Task: estimate the SOGGA result for TaRuCoAl (F-43m).
Answer: cell volume per atom 13.6 Å^3/atom

Task: estimate the r²SCAN result for Ca2Co2SiSn (No. 99) (1 + 1 superlattice).
Answer: near-Fermi-level density of states (DOS, window half-width ≈ 0.4 eV) 0.694 states/eV per atom

Task: estimate the r²SCAN result for AsGaHRb (No. 186).
Answer: formation energy -0.49 eV per atom

Q: What does r²SCAN give for MoWPt2Pd2 (Pmm2) (2 + 2 superlattice)?
A: The near-Fermi-level density of states (DOS, window half-width ≈ 0.4 eV) is 0.560 states/eV per atom.

Task: estimate the MS-B86bl result for Ge2Nb5Ru (No. 115).
Answer: near-Fermi-level density of states (DOS, window half-width ≈ 0.4 eV) 0.520 states/eV per atom

Q: What does HSE give for Hf2RuRh (P4/mmm) (1 + 1 superlattice)?
A: The near-Fermi-level density of states (DOS, window half-width ≈ 0.4 eV) is 0.434 states/eV per atom.

Task: estimate the MGGAC result for Yb2PdPtSb2 (Pmn21) (2 + 2 superlattice).
Answer: near-Fermi-level density of states (DOS, window half-width ≈ 0.4 eV) 0.650 states/eV per atom

Q: What does DFT-LDA give for Fe2Li2NbSn2Ta (No. 31) (2 + 2 superlattice)?
A: The calculated energy band gap is 0.75 eV.

Task: estimate the r²SCAN result for BiCa2Cu2Sb (No. 115) (2 + 2 superlattice).
Answer: cell volume per atom 23.6 Å^3/atom

Q: What does rSCAN give for AlTa3 (No. 63)?
A: The near-Fermi-level density of states (DOS, window half-width ≈ 0.4 eV) is 0.534 states/eV per atom.

Q: What does GGA-PBEsol give for Al6BiSbTe4 (P4/mmm) (1 + 1 superlattice)?
A: The cell volume per atom is 24.2 Å^3/atom.

Task: estimate the GGA-PBEsol result for Hf2CoSb (P21/m).
Answer: formation energy -0.52 eV per atom

Q: What does DFT-LDA give for Pt3PdCoNiGe6 (Pm) (remark: doubtful: it includes the strain energy of another functional's geometry)?
A: The formation energy is -0.35 eV per atom.

Task: estimate the r²SCAN result for HfZrB4 (P6/mmm) (2 + 2 superlattice).
Answer: near-Fermi-level density of states (DOS, window half-width ≈ 0.4 eV) 0.091 states/eV per atom, Hill shear modulus 245.8 GPa, Young's modulus E in the Hill approximation 555.1 GPa, single-crystal elastic constant C11 600.3 GPa, single-crystal elastic constant C12 58.33 GPa and single-crystal elastic constant C13 121.8 GPa
Experiment gives HfZrB4 (alloy, P6/mmm) a Young's modulus of 528.2 GPa (98% dense, micro-indentation).

Q: What does SevenNet-0 (machine-learned potential) give for rock-salt PbTe (Fm-3m)?
A: The cell volume per atom is 35.4 Å^3/atom.
When PbTe (Fm-3m) is measured, the volume is 33.36 Å³/atom (120 K, diffraction).

Task: estimate the r²SCAN result for AlNiPd (No. 125) (2 + 2 superlattice).
Answer: calculated energy band gap 0.00 eV

Task: estimate the rev-vdW-DF2 result for MoS8Ta2Zr (No. 8).
Answer: cell volume per atom 19.7 Å^3/atom

Task: estimate the HSE result for Ba2OTe (No. 129).
Answer: calculated energy band gap 2.66 eV
In experiments on Ba2OTe (P4/nmm), the optical gap is 3.0 eV (approximate value).

Q: What does optB86b-vdW give for CoMnN2 (No. 115) (2 + 2 superlattice)?
A: The calculated energy band gap is 0.00 eV.

Task: estimate the rev-vdW-DF2 result for 3R-niobium diselenide (No. 160).
Answer: near-Fermi-level density of states (DOS, window half-width ≈ 0.4 eV) 0.746 states/eV per atom, Hill shear modulus 24.06 GPa, Young's modulus E in the Hill approximation 61.07 GPa, single-crystal elastic constant C11 140.0 GPa, single-crystal elastic constant C12 46.28 GPa and single-crystal elastic constant C13 11.34 GPa

Task: estimate the r²SCAN result for Cr2LuO8Y (No. 51) (2 + 2 superlattice).
Answer: cell volume per atom 13.0 Å^3/atom

Q: What does r²SCAN give for lanthanum ferrite (No. 221)?
A: The near-Fermi-level density of states (DOS, window half-width ≈ 0.4 eV) is 0.340 states/eV per atom, the spin polarization near the Fermi level is -46.05 % and the highest spin magnetic moment among all atomic sites is 3.344 Bohr magnetons.
Measurements on LaFeO3 (orthorhombic perovskite, Pnma) find an ordered moment of 4.6 μB (for Fe).

Task: estimate the r2SCAN+SOC result for AuBaGa (No. 62).
Answer: near-Fermi-level density of states (DOS, window half-width ≈ 0.4 eV) 0.475 states/eV per atom

Q: What does GGA-PBEsol give for AuNi2Pd3 (No. 65)?
A: The near-Fermi-level density of states (DOS, window half-width ≈ 0.4 eV) is 1.472 states/eV per atom, the spin polarization near the Fermi level is -49.10 % and the highest spin magnetic moment among all atomic sites is 0.735 Bohr magnetons.

Task: estimate the rev-vdW-DF2 result for Mo2Se4Te4TiV (No. 156) (1 + 1 superlattice).
Answer: cell volume per atom 23.0 Å^3/atom

Task: estimate the GGA-PBEsol result for ordered MoAs0.5P0.5 (No. 25) (2 + 2 superlattice).
Answer: formation energy -0.51 eV per atom

Q: What does MACE-MPA-0 (machine-learned potential) give for BrClH2O2Sr2 (No. 156)?
A: The cell volume per atom is 20.1 Å^3/atom.

Task: estimate the GGA-PBEsol result for AlB2-type lutetium diboride.
Answer: formation energy -0.75 eV per atom

Task: estimate the SCAN result for HfRhPdAg (Pmmm).
Answer: spectral reflectance at 589 nm 58.62 %, refractive index at a wavelength of 589 nm 5.764, 589 nm extinction coefficient 3.156, refractive index at a wavelength of 193 nm 1.238 and 193 nm extinction coefficient 2.005

Task: estimate the DFT-LDA result for TaNb3Ni4 (I4mm) (remark: doubtful: it includes the strain energy of another functional's geometry).
Answer: formation energy -0.17 eV per atom

Q: What does vdW-DF3-opt1 give for Nb2GaC (R3m)?
A: The calculated energy band gap is 0.00 eV.

Task: estimate the MS0 result for MgSnO3 (Cmcm).
Answer: median optical transition energy 9.551 eV